Relaxed structures from a DFT study of K on Ga's site in Ga2O3 (R-3c)

They can include metastable forms and reference structures, such as a clean host or a free molecule. Learned potentials proposed many of the starting structures, and made any amorphous part.

A periodic cell (Ga75KO114, charge -1, atomic moments summing to 0.9 μB), relaxed in r2SCAN with forces of up to 0.11 eV/Å left:
190
Lattice="7.4783 10.0743 4.4812 12.4638 -1.4392 -4.4812 -4.9855 11.5135 -4.4812" pbc="T T T"
O 8.46 7.985 -7.871
O 5.337 10.248 -7.878
O 8.679 11.865 -7.868
K 7.533 9.966 -7.505
Ga 5.021 11.492 -6.415
Ga 9.924 11.512 -6.405
Ga 7.446 7.185 -6.313
O 9.222 4.433 -5.586
O 6.483 5.723 -5.591
O 11.493 5.768 -5.6
O 9.224 7.041 -5.562
O 4.223 7.063 -5.602
O 1.737 8.766 -5.611
O 11.719 8.761 -5.594
O 3.972 10.083 -5.577
O 1.707 11.39 -5.586
O 11.702 11.388 -5.604
O 4.23 13.087 -5.602
O 9.231 13.122 -5.574
O 6.497 14.412 -5.595
O 11.496 14.42 -5.588
O 9.218 15.719 -5.61
O 6.694 8.673 -5.49
O 9.08 10.09 -5.5
O 6.675 11.443 -5.517
Ga 7.484 4.311 -4.763
Ga 12.471 4.346 -4.771
Ga 0.037 8.61 -4.78
Ga 4.972 8.636 -4.758
Ga 2.498 12.944 -4.787
Ga 7.472 12.961 -4.769
Ga 12.447 12.959 -4.79
Ga 9.946 17.275 -4.781
Ga 9.986 8.642 -4.749
Ga 7.48 10.081 -4.34
Ga 12.451 1.502 -4.181
Ga 4.978 5.754 -4.183
Ga 9.964 5.763 -4.163
Ga -2.374 10.047 -4.243
Ga 2.494 10.085 -4.191
Ga 12.461 10.087 -4.19
Ga 4.985 14.39 -4.195
Ga 9.967 14.399 -4.193
Ga 12.404 18.691 -4.18
O 10.723 1.325 -3.358
O 8.222 3.032 -3.359
O 13.226 3.08 -3.366
O 5.96 4.318 -3.358
O 10.942 4.327 -3.357
O 3.242 5.635 -3.367
O 8.221 5.64 -3.354
O 13.216 5.659 -3.369
O 0.774 7.319 -3.369
O 10.729 7.329 -3.352
O -1.461 8.598 -3.369
O 3.466 8.64 -3.36
O 13.44 8.644 -3.366
O 0.757 9.955 -3.365
O -1.747 11.623 -3.356
O 3.258 11.649 -3.357
O 13.221 11.659 -3.37
O 0.998 12.951 -3.361
O 10.951 12.956 -3.36
O 3.249 14.266 -3.367
O 8.234 14.273 -3.359
O 13.222 14.269 -3.365
O 5.736 15.964 -3.364
O 10.727 15.964 -3.365
O 8.437 17.266 -3.369
O 13.463 17.279 -3.354
O 10.665 18.564 -3.367
O 8.333 0.093 -3.339
O 5.714 7.297 -3.316
O 8.463 8.653 -3.343
O 5.749 9.937 -3.349
O 10.764 9.945 -3.31
O 8.221 11.648 -3.35
O 5.954 12.988 -3.318
O -1.6 14.323 -3.332
O 15.733 15.869 -3.308
Ga 14.966 2.862 -2.551
Ga 7.471 7.227 -2.55
Ga 5.006 11.507 -2.554
Ga 9.951 11.509 -2.555
Ga 2.507 15.832 -2.556
Ga 4.965 2.895 -2.53
Ga 9.964 2.875 -2.531
Ga -2.463 7.189 -2.499
Ga 2.5 7.206 -2.534
Ga 12.457 7.21 -2.531
Ga -0.01 11.528 -2.531
Ga 14.948 11.51 -2.532
Ga 7.476 15.827 -2.538
Ga 12.46 15.837 -2.538
Ga 9.978 20.181 -2.547
Ga 4.976 0.013 -1.956
Ga 2.502 4.345 -1.966
Ga 0.012 8.649 -1.953
Ga 4.994 8.65 -1.951
Ga 14.926 8.649 -1.964
Ga 2.502 12.947 -1.957
Ga 7.476 12.946 -1.956
Ga 12.45 12.955 -1.956
Ga -0.012 17.28 -1.964
Ga 4.997 17.253 -1.971
Ga 9.968 17.275 -1.956
Ga 7.471 4.334 -1.945
Ga 12.466 4.326 -1.949
Ga 9.955 8.648 -1.945
Ga 17.453 12.945 -1.942
O 1.525 2.92 -1.192
O 16.652 8.507 -1.192
O 4.234 18.815 -1.189
O 4.222 1.578 -1.119
O 6.5 2.882 -1.119
O -0.751 4.207 -1.114
O 4.239 4.212 -1.14
O 9.207 4.196 -1.122
O 1.742 5.907 -1.127
O 6.721 5.899 -1.112
O 11.704 5.89 -1.128
O 16.69 5.896 -1.114
O 4.005 7.213 -1.114
O 8.986 7.204 -1.114
O 13.961 7.206 -1.126
O 1.738 8.518 -1.132
O 6.72 8.51 -1.105
O 11.693 8.506 -1.111
O 4.23 10.211 -1.117
O 9.211 10.213 -1.104
O 14.169 10.216 -1.143
O 1.511 11.521 -1.124
O 6.492 11.521 -1.105
O 11.474 11.52 -1.118
O 16.453 11.519 -1.127
O 4.228 12.83 -1.112
O 9.209 12.826 -1.121
O 14.191 12.832 -1.122
O 1.734 14.524 -1.128
O 6.726 14.523 -1.116
O 11.701 14.524 -1.128
O 4.003 15.827 -1.128
O 8.992 15.837 -1.132
O 1.731 17.125 -1.124
O 6.725 17.134 -1.126
O 6.513 20.127 -1.139
Ga 2.472 18.675 -0.376
Ga 2.501 1.512 -0.276
Ga 4.983 5.774 -0.303
Ga 9.97 5.764 -0.307
Ga 2.492 10.082 -0.304
Ga 7.474 10.083 -0.299
Ga 12.448 10.076 -0.301
Ga 17.386 10.07 -0.287
Ga 4.994 14.392 -0.295
Ga 9.963 14.394 -0.307
Ga 5.038 2.901 0.294
Ga 2.488 7.204 0.29
Ga 7.473 7.201 0.286
Ga 12.463 7.204 0.293
Ga 4.982 11.522 0.29
Ga 9.969 11.523 0.286
Ga 14.903 11.551 0.295
Ga 2.479 15.785 0.266
Ga 7.479 15.832 0.289
O 5.769 4.483 1.11
O 3.478 5.769 1.117
O 8.457 5.759 1.108
O 5.744 7.096 1.145
O 10.729 7.066 1.103
O 3.234 8.768 1.1
O 8.22 8.772 1.131
O 13.207 8.778 1.117
O 5.967 10.084 1.13
O 10.925 10.076 1.137
O 3.239 11.398 1.102
O 8.234 11.384 1.131
O 13.17 11.403 1.115
O 5.75 13.081 1.136
O 10.726 13.096 1.1
O 3.475 14.388 1.12
O 8.454 14.406 1.1
O 5.745 15.698 1.125
Ga 9.954 8.624 1.927
Ga 4.958 8.664 1.945
Ga 7.497 12.963 1.955
Ga 7.475 10.096 2.531
O 6.512 8.672 3.426
O 9.19 9.937 3.437
O 6.721 11.639 3.408

A periodic cell (Ga75KO114, charge +1, atomic moments summing to 2.7 μB), relaxed in r2SCAN:
190
Lattice="7.4783 10.0743 4.4812 12.4638 -1.4392 -4.4812 -4.9855 11.5135 -4.4812" pbc="T T T"
O 8.424 8.028 -7.875
O 5.233 10.278 -7.875
O 8.778 11.916 -7.876
K 7.478 10.074 -7.522
Ga 7.451 7.202 -6.312
Ga 5.005 11.532 -6.311
Ga 9.977 11.487 -6.312
O 9.223 4.435 -5.593
O 6.49 5.732 -5.599
O 11.492 5.773 -5.6
O 9.224 7.044 -5.564
O 4.224 7.054 -5.602
O 1.746 8.747 -5.6
O 11.72 8.766 -5.602
O 3.98 10.076 -5.564
O 1.722 11.381 -5.593
O 11.731 11.39 -5.599
O 4.212 13.1 -5.599
O 9.228 13.102 -5.564
O 6.489 14.402 -5.602
O 11.488 14.405 -5.593
O 9.195 15.701 -5.6
O 6.68 8.703 -5.529
O 9.064 10.068 -5.529
O 6.69 11.45 -5.529
Ga 7.487 4.311 -4.773
Ga 12.476 4.364 -4.778
Ga 0.034 8.6 -4.778
Ga 4.975 8.621 -4.75
Ga 9.987 8.632 -4.75
Ga 2.483 12.947 -4.774
Ga 12.464 12.963 -4.773
Ga 9.924 17.258 -4.778
Ga 7.471 12.968 -4.75
Ga 7.478 10.074 -4.323
Ga 12.447 1.561 -4.232
Ga 4.983 5.75 -4.186
Ga 9.963 5.761 -4.165
Ga -2.378 10.027 -4.233
Ga 2.5 10.078 -4.165
Ga 12.469 10.076 -4.186
Ga 4.98 14.396 -4.187
Ga 9.97 14.383 -4.165
Ga 12.365 18.634 -4.233
O 10.743 1.299 -3.37
O 8.235 2.991 -3.367
O 13.224 3.072 -3.368
O 5.971 4.309 -3.368
O 10.945 4.318 -3.369
O 3.253 5.621 -3.362
O 8.223 5.622 -3.356
O 13.218 5.649 -3.367
O 0.776 7.315 -3.367
O 10.73 7.325 -3.352
O -1.459 8.598 -3.368
O 3.471 8.631 -3.352
O 8.459 8.645 -3.352
O 13.446 8.642 -3.362
O 0.759 9.949 -3.369
O 5.75 9.938 -3.352
O -1.754 11.633 -3.37
O 8.224 11.639 -3.352
O 3.25 11.654 -3.356
O 13.224 11.652 -3.368
O 10.961 12.946 -3.356
O 0.966 12.959 -3.367
O 3.238 14.261 -3.368
O 8.232 14.265 -3.352
O 13.233 14.271 -3.367
O 5.734 15.959 -3.362
O 10.729 15.955 -3.369
O 8.439 17.257 -3.367
O 13.444 17.289 -3.369
O 10.668 18.551 -3.368
O 8.403 -0.001 -3.311
O 5.723 7.296 -3.327
O 10.76 9.943 -3.326
O 5.95 12.982 -3.326
O -1.709 14.311 -3.31
O 15.74 15.914 -3.311
Ga 4.989 2.879 -2.564
Ga 14.953 11.516 -2.564
Ga 2.491 15.826 -2.563
Ga 9.973 2.872 -2.538
Ga 14.935 2.912 -2.499
Ga -2.454 7.197 -2.499
Ga 2.503 7.193 -2.533
Ga 7.475 7.215 -2.549
Ga 12.46 7.206 -2.533
Ga -0.007 11.513 -2.538
Ga 5.003 11.505 -2.549
Ga 9.955 11.501 -2.549
Ga 7.47 15.822 -2.533
Ga 12.466 15.836 -2.538
Ga 9.951 20.114 -2.499
Ga 4.992 -0.017 -1.966
Ga 2.507 4.335 -1.97
Ga 12.443 4.328 -1.951
Ga 0.019 8.646 -1.951
Ga 14.933 8.639 -1.97
Ga 17.459 12.967 -1.966
Ga 4.993 17.248 -1.97
Ga 9.971 17.247 -1.951
Ga -0.018 17.272 -1.966
Ga 7.476 4.326 -1.948
Ga 4.993 8.641 -1.948
Ga 9.961 8.638 -1.949
Ga 2.5 12.949 -1.948
Ga 7.48 12.942 -1.948
Ga 12.456 12.947 -1.948
O 1.53 2.893 -1.189
O 16.671 8.514 -1.189
O 4.232 18.815 -1.189
O 4.244 1.564 -1.127
O 6.497 2.874 -1.132
O -0.74 4.212 -1.138
O 4.235 4.182 -1.125
O 9.209 4.188 -1.128
O 1.745 5.894 -1.127
O 6.715 5.884 -1.112
O 11.7 5.888 -1.129
O 16.663 5.888 -1.138
O 4.006 7.203 -1.112
O 8.983 7.197 -1.119
O 13.963 7.199 -1.127
O 1.741 8.511 -1.129
O 6.718 8.502 -1.106
O 11.7 8.502 -1.112
O 4.234 10.208 -1.119
O 9.219 10.202 -1.106
O 14.202 10.211 -1.125
O 1.515 11.518 -1.128
O 6.496 11.517 -1.106
O 11.488 11.508 -1.113
O 16.465 11.528 -1.127
O 4.23 12.829 -1.113
O 9.216 12.816 -1.119
O 14.204 12.824 -1.132
O 1.733 14.524 -1.132
O 6.727 14.516 -1.112
O 11.709 14.516 -1.128
O 3.997 15.829 -1.125
O 8.992 15.824 -1.129
O 1.725 17.129 -1.127
O 6.724 17.128 -1.127
O 6.51 20.122 -1.138
Ga 2.523 1.428 -0.388
Ga 17.442 10.106 -0.386
Ga 2.468 18.687 -0.387
Ga 4.977 5.763 -0.307
Ga 9.966 5.756 -0.311
Ga 2.495 10.078 -0.311
Ga 7.478 10.074 -0.32
Ga 12.461 10.064 -0.308
Ga 4.994 14.395 -0.307
Ga 9.973 14.387 -0.311
Ga 5.016 2.888 0.254
Ga 2.49 7.201 0.289
Ga 7.472 7.19 0.28
Ga 12.459 7.19 0.289
Ga 4.983 11.521 0.28
Ga 9.978 11.511 0.279
Ga 14.932 11.534 0.253
Ga 2.486 15.799 0.254
Ga 7.484 15.83 0.289
O 5.731 4.45 1.114
O 8.448 5.748 1.106
O 3.471 5.763 1.121
O 5.745 7.08 1.146
O 10.728 7.051 1.098
O 3.235 8.771 1.098
O 8.223 8.763 1.129
O 13.214 8.759 1.121
O 5.969 10.084 1.129
O 10.937 10.07 1.146
O 3.247 11.396 1.106
O 8.241 11.375 1.129
O 13.221 11.373 1.114
O 5.751 13.071 1.146
O 10.738 13.077 1.106
O 3.481 14.398 1.114
O 8.471 14.401 1.098
O 5.748 15.699 1.121
Ga 9.966 8.6 1.911
Ga 4.957 8.656 1.911
Ga 7.51 12.966 1.911
Ga 7.478 10.074 2.494
O 6.496 8.689 3.438
O 9.168 9.915 3.438
O 6.77 11.616 3.438

A periodic cell (Ga31KO48, charge +3, net moment 1 μB), relaxed in HSE06 with forces of up to 0.32 eV/Å left:
80
Lattice="-4.9855 -8.6352 0 -9.971 0 0 -4.9855 -2.8784 -8.9624" pbc="T T T"
Ga -10.113 -8.377 -8.885
Ga -14.921 -8.688 -8.726
Ga -12.31 -4.286 -8.687
Ga -7.482 -4.339 -8.563
O -17.763 -9.414 -7.963
O -14.182 -7.133 -7.869
O -9.273 -7.061 -7.852
O -14.211 -4.473 -7.871
O -14.065 -10.046 -7.803
O -11.632 -8.784 -7.846
O -16.68 -8.51 -7.799
O -11.516 -5.791 -7.831
O -6.505 -5.815 -7.782
O -9.251 -4.49 -7.808
O -6.977 -2.746 -7.789
K -9.712 -10.789 -7.631
O -11.692 -2.898 -7.643
Ga -12.409 -7.284 -7.01
Ga -9.941 -2.897 -7.005
Ga -7.633 -7.101 -6.916
O -14.85 -4.334 -6.738
Ga -14.933 -6.216 -6.419
Ga -10.067 -5.728 -6.402
Ga -12.44 -10.192 -6.34
Ga -17.378 -10.211 -6.166
O -13.218 -8.573 -5.595
O -8.253 -8.549 -5.577
O -10.967 -7.211 -5.582
O -13.238 -5.989 -5.6
O -8.296 -5.88 -5.566
O -15.669 -10.22 -5.523
O -15.993 -7.306 -5.476
O -10.759 -4.237 -5.469
O -8.506 -2.945 -5.545
O -10.789 -10.197 -5.433
O -13.419 -2.877 -5.426
Ga -9.999 -8.623 -4.766
Ga -12.525 -4.39 -4.773
Ga -14.91 -8.701 -4.691
Ga -7.728 -4.361 -4.591
Ga -12.477 -7.239 -4.204
Ga -4.949 -2.741 -4.16
Ga -7.507 -7.283 -4.106
Ga -10.074 -2.887 -4.131
O -4.125 -4.328 -3.495
O -9.257 -7.317 -3.359
O -6.772 -5.644 -3.412
O -6.742 -3.074 -3.423
O -6.508 -8.669 -3.274
O -11.545 -8.615 -3.261
O -14.206 -7.362 -3.331
O -11.781 -5.656 -3.325
O -11.747 -2.992 -3.256
O -9.24 -1.345 -3.295
O -4.232 -1.259 -3.294
O -9.064 -4.294 -3.244
Ga -5.026 -5.758 -2.678
Ga -10.025 -5.777 -2.564
Ga -7.489 -1.497 -2.586
Ga -2.526 -1.431 -2.435
Ga -9.96 -8.645 -1.953
Ga -12.483 -4.264 -1.971
Ga -15.019 -8.657 -1.917
Ga -7.539 -4.312 -1.851
O -13.545 -5.682 -1.248
O -5.776 -4.322 -1.211
O -8.273 -8.779 -1.106
O -10.729 -7.071 -1.116
O -5.73 -7.046 -1.059
O -8.449 -5.797 -1.104
O -10.762 -4.507 -1.121
O -3.257 -2.757 -1.083
O -8.259 -2.717 -1.07
O -5.993 -1.431 -1.139
O -13.311 -8.766 -1.01
O -10.952 -1.437 -0.996
Ga -12.509 -7.16 -0.802
Ga -10.031 -2.962 -0.365
Ga -4.966 -2.799 -0.284
Ga -7.515 -7.262 -0.217

A periodic cell (Ga31KO48, charge +2), relaxed in HSE06 with forces of up to 0.29 eV/Å left:
80
Lattice="-4.9855 -8.6352 0 -9.971 0 0 -4.9855 -2.8784 -8.9624" pbc="T T T"
O -18.935 -11.405 -8.927
Ga -10.069 -8.606 -8.785
Ga -12.104 -4.35 -8.678
Ga -7.517 -4.29 -8.659
Ga -14.861 -8.55 -8.576
O -18.833 -10.197 -8.187
O -9.213 -7.129 -7.865
O -7.008 -2.685 -7.908
O -14.054 -10.009 -7.779
O -11.685 -8.759 -7.82
O -16.637 -8.736 -7.812
O -14.201 -6.917 -7.783
O -11.451 -5.809 -7.782
O -6.421 -5.691 -7.775
O -9.243 -4.495 -7.831
O -11.663 -2.777 -7.812
K -4.999 -3.434 -7.127
Ga -12.452 -7.232 -6.974
Ga -7.518 -7.22 -7.016
Ga -9.902 -2.891 -6.981
Ga -12.409 -10.142 -6.428
Ga -9.984 -5.792 -6.38
Ga -17.399 -10.194 -6.301
Ga -15.041 -5.975 -6.145
O -8.3 -8.626 -5.707
O -15.68 -10.27 -5.555
O -13.22 -8.531 -5.599
O -16.031 -7.375 -5.559
O -10.974 -7.229 -5.565
O -8.252 -5.97 -5.592
O -13.24 -5.877 -5.617
O -10.706 -4.237 -5.551
O -10.811 -10.244 -5.459
O -8.454 -2.932 -5.543
O -13.333 -2.908 -5.446
O -5.771 -4.495 -5.255
Ga -14.919 -8.725 -4.792
Ga -9.994 -8.704 -4.822
Ga -12.432 -4.36 -4.733
Ga -7.536 -4.402 -4.702
Ga -4.992 -2.925 -4.252
Ga -7.526 -7.257 -4.154
Ga -12.477 -7.226 -4.165
Ga -9.977 -2.917 -4.156
O -6.561 -8.717 -3.383
O -9.257 -7.357 -3.398
O -14.268 -7.314 -3.428
O -4.285 -1.337 -3.361
O -11.718 -5.657 -3.349
O -6.827 -5.724 -3.256
O -9.013 -4.318 -3.264
O -4.002 -4.312 -3.314
O -6.759 -3.086 -3.279
O -11.665 -3.012 -3.269
O -9.228 -1.312 -3.298
O -11.577 -8.632 -3.249
Ga -5.031 -5.736 -2.619
Ga -7.47 -1.52 -2.635
Ga -2.581 -1.476 -2.552
Ga -9.978 -5.791 -2.53
Ga -15.135 -8.598 -2.059
Ga -9.976 -8.656 -1.997
Ga -12.483 -4.29 -1.983
Ga -7.486 -4.328 -1.9
O -8.267 -8.776 -1.187
O -13.248 -8.377 -1.161
O -5.796 -7.039 -1.164
O -10.63 -7.06 -1.148
O -13.457 -5.665 -1.141
O -10.758 -4.49 -1.083
O -5.761 -4.413 -1.116
O -3.202 -2.736 -1.087
O -5.93 -1.478 -1.145
O -8.463 -5.697 -1.028
O -10.905 -1.398 -1.03
O -8.268 -2.521 -0.927
Ga -12.248 -6.84 -0.351
Ga -10.069 -2.941 -0.36
Ga -7.541 -7.224 -0.29
Ga -4.89 -2.932 -0.289

A periodic cell (Ga31KO48, charge -2), relaxed in HSE06 with forces of up to 0.19 eV/Å left:
80
Lattice="-4.9855 -8.6352 0 -9.971 0 0 -4.9855 -2.8784 -8.9624" pbc="T T T"
Ga -14.954 -8.637 -8.67
Ga -9.97 -8.579 -8.673
Ga -12.409 -4.344 -8.673
Ga -7.522 -4.348 -8.673
O -8.761 -9.72 -7.89
O -11.449 -5.809 -7.851
O -14 -4.825 -7.889
O -7.14 -2.729 -7.889
O -14.079 -10.027 -7.81
O -11.689 -8.774 -7.834
O -16.595 -8.696 -7.809
O -14.187 -7.184 -7.809
O -9.184 -7.013 -7.849
O -6.491 -5.74 -7.834
O -9.269 -4.448 -7.849
O -11.721 -2.755 -7.834
K -4.982 -2.882 -7.422
Ga -12.474 -7.217 -7.02
Ga -7.452 -7.199 -7.019
Ga -9.977 -2.859 -7.019
Ga -17.477 -10.065 -6.423
Ga -12.457 -10.108 -6.423
Ga -9.968 -5.758 -6.436
Ga -14.929 -5.741 -6.424
O -15.727 -10.205 -5.575
O -13.211 -8.525 -5.574
O -8.223 -8.479 -5.566
O -15.925 -7.186 -5.573
O -10.942 -7.195 -5.599
O -13.195 -5.913 -5.567
O -8.236 -5.885 -5.6
O -10.727 -4.198 -5.6
O -8.488 -2.889 -5.565
O -10.814 -10.136 -5.486
O -5.756 -4.305 -5.486
O -13.336 -2.839 -5.485
Ga -14.953 -8.638 -4.793
Ga -9.978 -8.634 -4.773
Ga -12.454 -4.314 -4.774
Ga -7.474 -4.33 -4.773
Ga -4.983 -2.88 -4.344
Ga -12.464 -7.195 -4.184
Ga -7.476 -7.202 -4.184
Ga -9.963 -2.878 -4.184
O -6.49 -8.637 -3.35
O -14.199 -7.329 -3.35
O -9.227 -7.311 -3.374
O -11.685 -5.621 -3.375
O -8.992 -4.34 -3.376
O -3.989 -4.296 -3.368
O -6.703 -3.029 -3.367
O -4.252 -1.311 -3.367
O -11.518 -8.609 -3.3
O -6.724 -5.674 -3.298
O -11.661 -2.988 -3.298
O -9.214 -1.304 -3.349
Ga -4.951 -5.741 -2.553
Ga -7.475 -1.477 -2.554
Ga -2.52 -1.423 -2.553
Ga -9.968 -5.758 -2.535
Ga -9.999 -8.639 -1.972
Ga -12.446 -4.291 -1.972
Ga -7.459 -4.346 -1.972
Ga -14.953 -8.637 -1.939
O -8.275 -8.769 -1.204
O -13.419 -5.721 -1.204
O -8.211 -2.791 -1.207
O -13.24 -8.766 -1.067
O -10.742 -7.065 -1.131
O -5.73 -7.093 -1.067
O -8.453 -5.777 -1.131
O -5.725 -4.454 -1.121
O -10.71 -4.439 -1.132
O -3.251 -2.74 -1.119
O -5.972 -1.452 -1.119
O -10.933 -1.422 -1.067
Ga -7.523 -7.227 -0.29
Ga -12.463 -7.142 -0.29
Ga -9.918 -2.907 -0.291
Ga -4.983 -2.881 -0.296

A periodic cell (Ga31KO48, charge -1, net moment 1 μB), relaxed in HSE06 with forces of up to 0.12 eV/Å left:
80
Lattice="-4.9855 -8.6352 0 -9.971 0 0 -4.9855 -2.8784 -8.9624" pbc="T T T"
Ga -14.956 -8.624 -8.699
Ga -9.971 -8.59 -8.663
Ga -12.337 -4.351 -8.734
Ga -7.536 -4.33 -8.656
O -8.764 -9.734 -7.875
O -11.446 -5.799 -7.851
O -13.969 -4.977 -7.879
O -7.118 -2.709 -7.885
O -14.074 -9.992 -7.81
O -11.691 -8.758 -7.832
O -16.585 -8.681 -7.819
O -14.149 -7.085 -7.792
O -9.189 -7.01 -7.85
O -6.47 -5.738 -7.836
O -9.273 -4.435 -7.847
O -11.726 -2.77 -7.839
K -4.929 -2.991 -7.489
Ga -12.416 -7.217 -6.973
Ga -7.467 -7.2 -7.022
Ga -9.98 -2.838 -7.015
Ga -17.497 -10.072 -6.407
Ga -12.435 -10.111 -6.423
Ga -9.957 -5.742 -6.43
Ga -14.988 -5.783 -6.313
O -15.738 -10.211 -5.583
O -13.214 -8.523 -5.58
O -8.224 -8.478 -5.567
O -15.936 -7.224 -5.56
O -10.938 -7.182 -5.587
O -13.215 -5.917 -5.557
O -8.228 -5.887 -5.604
O -10.729 -4.198 -5.592
O -8.493 -2.878 -5.569
O -10.787 -10.147 -5.516
O -5.771 -4.299 -5.491
O -13.344 -2.864 -5.499
Ga -14.95 -8.666 -4.779
Ga -9.977 -8.641 -4.784
Ga -12.455 -4.32 -4.769
Ga -7.489 -4.324 -4.769
Ga -4.983 -2.879 -4.353
Ga -12.472 -7.197 -4.167
Ga -7.483 -7.211 -4.174
Ga -9.976 -2.887 -4.19
O -9.231 -7.317 -3.372
O -11.697 -5.62 -3.372
O -8.998 -4.339 -3.37
O -3.999 -4.299 -3.365
O -6.712 -3.034 -3.375
O -4.257 -1.312 -3.374
O -11.523 -8.618 -3.307
O -6.493 -8.644 -3.342
O -14.204 -7.333 -3.339
O -6.732 -5.676 -3.301
O -11.666 -2.986 -3.288
O -9.222 -1.311 -3.348
Ga -9.974 -5.767 -2.553
Ga -7.479 -1.484 -2.582
Ga -2.537 -1.421 -2.556
Ga -4.964 -5.74 -2.541
Ga -9.999 -8.637 -1.98
Ga -12.471 -4.298 -1.982
Ga -7.459 -4.345 -1.972
Ga -14.955 -8.621 -1.946
O -8.278 -8.767 -1.198
O -13.427 -5.725 -1.195
O -8.231 -2.785 -1.199
O -10.75 -7.069 -1.137
O -5.733 -7.086 -1.064
O -8.466 -5.762 -1.116
O -10.723 -4.455 -1.136
O -5.731 -4.453 -1.118
O -3.234 -2.737 -1.111
O -5.957 -1.472 -1.143
O -13.249 -8.788 -1.037
O -10.931 -1.395 -1.046
Ga -9.995 -2.898 -0.397
Ga -7.522 -7.221 -0.292
Ga -12.466 -7.141 -0.283
Ga -4.962 -2.896 -0.301

A periodic cell (Ga31KO48, net moment 2 μB), relaxed in HSE06 with forces of up to 0.16 eV/Å left:
80
Lattice="-4.9855 -8.6352 0 -9.971 0 0 -4.9855 -2.8784 -8.9624" pbc="T T T"
Ga -14.947 -8.652 -8.738
Ga -9.972 -8.517 -8.714
Ga -7.56 -4.401 -8.721
Ga -12.424 -4.359 -8.641
O -8.62 -9.652 -7.889
O -14.041 -4.811 -7.877
O -9.266 -4.464 -7.85
O -7.271 -2.671 -7.876
O -14.02 -10.112 -7.782
O -11.672 -8.79 -7.843
O -16.67 -8.714 -7.77
O -14.226 -7.242 -7.798
O -9.187 -7.018 -7.847
O -11.46 -5.821 -7.846
O -6.515 -5.733 -7.831
O -11.716 -2.751 -7.831
K -5.023 -2.784 -7.526
Ga -12.493 -7.226 -7.027
Ga -7.476 -7.149 -6.966
Ga -9.998 -2.924 -6.978
Ga -9.991 -5.779 -6.426
Ga -14.939 -5.712 -6.415
Ga -17.425 -10.103 -6.32
Ga -12.454 -10.056 -6.307
O -15.689 -10.198 -5.568
O -13.22 -8.509 -5.56
O -8.21 -8.497 -5.554
O -15.932 -7.174 -5.573
O -10.95 -7.207 -5.589
O -13.203 -5.924 -5.578
O -8.253 -5.891 -5.584
O -10.725 -4.205 -5.589
O -8.479 -2.881 -5.558
O -10.78 -10.127 -5.506
O -5.778 -4.262 -5.532
O -13.356 -2.867 -5.52
Ga -14.955 -8.612 -4.778
Ga -9.962 -8.625 -4.764
Ga -12.464 -4.333 -4.784
Ga -7.475 -4.326 -4.779
Ga -4.986 -2.883 -4.354
Ga -12.455 -7.197 -4.185
Ga -7.469 -7.199 -4.17
Ga -9.956 -2.873 -4.16
O -9.22 -7.318 -3.363
O -11.687 -5.623 -3.369
O -8.98 -4.334 -3.373
O -3.981 -4.296 -3.387
O -6.698 -3.027 -3.373
O -4.25 -1.313 -3.37
O -11.517 -8.607 -3.278
O -6.486 -8.634 -3.335
O -14.194 -7.332 -3.342
O -6.713 -5.676 -3.29
O -11.658 -2.984 -3.298
O -9.209 -1.303 -3.335
Ga -9.963 -5.751 -2.587
Ga -4.932 -5.729 -2.592
Ga -2.525 -1.428 -2.57
Ga -7.465 -1.489 -2.547
Ga -14.954 -8.658 -1.964
Ga -9.985 -8.659 -1.978
Ga -12.442 -4.291 -1.977
Ga -7.452 -4.329 -1.985
O -8.255 -8.757 -1.191
O -13.412 -5.739 -1.201
O -8.214 -2.793 -1.191
O -10.709 -7.065 -1.103
O -8.452 -5.77 -1.139
O -10.713 -4.451 -1.119
O -5.718 -4.45 -1.138
O -3.272 -2.748 -1.139
O -5.981 -1.439 -1.107
O -13.266 -8.788 -1.046
O -5.676 -7.112 -1.018
O -10.953 -1.405 -1.031
Ga -12.445 -7.224 -0.417
Ga -7.461 -7.174 -0.406
Ga -9.93 -2.9 -0.295
Ga -5.004 -2.869 -0.305
